Calculated properties

| Formula | Symmetry | System | expt. | Method | Calculated direct gap E$_g$,dir [eV] |
|---|---|---|---|---|---|
| Ge2SSe | Pmn21 | +2.4% shear strain between [100] and [001] | unstrained Ge2SSe (alloy, Pnma): smallest direct gap = 1.38 eV (polarised absorption and photoreflectance) | mBJ | 1.636 |